We ran DFT-PBEsol on NaLiMgTe2 (P3m1) and found that its theoretical band-gap energy is 1.88 eV.
We ran DSH on Li5KH4At2 (C222) and found that its theoretical band-gap energy is 5.04 eV.
When Ru3WTa4 (P4/mmm) is calculated with r2SCAN+rVV10, the theoretical band-gap energy is 0.00 eV.
When AuFr2Cl5 (P4/mmm) is calculated with DFT-HSE06 (remark: doubtful: it relaxed to a cell whose proportions differ from the given one's by over 8%), the theoretical band-gap energy is 1.37 eV.
When zinc-blende SrO is calculated with DFT-r2SCAN, the theoretical band-gap energy is 2.89 eV. In experiments on SrO (NaCl type, Fm-3m), the band gap is 6.0 eV (approximate).
When CdBa2TeO6 (R-3) is calculated with TASK, the theoretical band-gap energy is 2.56 eV. In experiments on CdBa2TeO6 (I4/m), the band gap is 3.3 eV (powder, diffuse reflectance).
When AlGaB2P4 (Pm) (biaxially strained by -2.4% in the (100) plane, cell otherwise fixed) is calculated with DFT-HSE06, the theoretical band-gap energy is 0.90 eV.
When TlGaCu2S4 (I-42m) is calculated with DFT-HSE06, the theoretical band-gap energy is 0.62 eV.
When Zr2N2Se (P63/mmc) (at 8 GPa) is calculated with DFT-HSE06, the theoretical band-gap energy is 1.14 eV.
When PbIrZrLi (F-43m) (cell parameters taken from LiZrIrSn) is calculated with DFT-HSE06, the theoretical band-gap energy is 2.12 eV.
When GaIn4AsP4 (R3m) is calculated with DFT-HSE06, the theoretical band-gap energy is 0.86 eV.
We ran DFT-HSE06 on WVNbSi6 (Fmm2) and found that its theoretical band-gap energy is 0.00 eV.
When W3Ta2Ge (R-3m) is calculated with mBEEF, the theoretical band-gap energy is 0.00 eV.
When AuKCsP (P21/m) (at a pressure of 4 GPa) is calculated with DFT-PBEsol, the theoretical band-gap energy is 0.61 eV.
When CuRuHf2 (Fm-3m) (+1.6% strain applied along the [110] axis) is calculated with DFT-HSE06, the theoretical band-gap energy is 0.00 eV.
When tialite (TiAl2O5) is calculated with HISS, the theoretical band-gap energy is 5.56 eV.
We ran DFT-HSE06 on Nb2C (P-3m1) (ε_biax = +2.4% in the (10-10) plane) and found that its theoretical band-gap energy is 0.00 eV. Experimentally, unstrained NbC0.5 (alloy, orthorhombic) has a band gap of 0 eV (a metal, no gap).
We ran DFT-HSE06 on Na3SeO4H (P-43m) and found that its theoretical band-gap energy is 4.21 eV.
When AgZr6Sn (P-6m2) is calculated with DFT (LDA), the theoretical band-gap energy is 0.00 eV.
We ran r2SCAN-L on Mg2LaZn2 (Fmmm) and found that its theoretical band-gap energy is 0.00 eV.
We ran DSH on Na2ClI (I-42d) and found that its theoretical band-gap energy is 6.82 eV.
When Al2MgO4 (Imma) (cell parameters taken from MgGa2O4) is calculated with MN12-SX, the theoretical band-gap energy is 6.22 eV.
When half-Heusler SnIrNb (ε_biax = +1.6% in the (001) plane) is calculated with WC, the theoretical band-gap energy is 0.52 eV.
When HfAgIn (P63/mmc) (on the lattice of HfPdIn) is calculated with DFT-HSE06, the theoretical band-gap energy is 0.00 eV.
We ran BEEF-vdW on Al4NiPtRh2 (R-3m) and found that its theoretical band-gap energy is 0.00 eV.
When Mg2Sb2O7 (C2/m) is calculated with DFT-HSE06, the theoretical band-gap energy is 4.08 eV.
We ran CAM-B3LYP on β-GaSe (P63/mmc) (+1.5% uniaxial strain along [1-100], other dimensions held) and found that its theoretical band-gap energy is 4.17 eV. As measured, unstrained GaSe (hexagonal, P63/mmc) has a band gap of 2.09 eV.
We ran DFT (LDA) on wurtzite CdTe (uniaxial [0001] strain of +1%, laterally clamped) and found that its theoretical band-gap energy is 0.58 eV. Measurements on CdTe (P63mc) find a band gap of 1.47 eV (film, UV-Vis absorption).
When Al3In2P5 (I-4m2) (at a pressure of 2 GPa) is calculated with PBE0, the theoretical band-gap energy is 2.71 eV.
When InB4P4Sb (I-4) is calculated with vdW-DF-cx, the theoretical band-gap energy is 1.10 eV.
When LaSbO4 (C2/c) is calculated with DFT-HSE06, the theoretical band-gap energy is 4.16 eV.
When Ba4Bi2O (I4mm) is calculated with HSE12, the theoretical band-gap energy is 1.33 eV.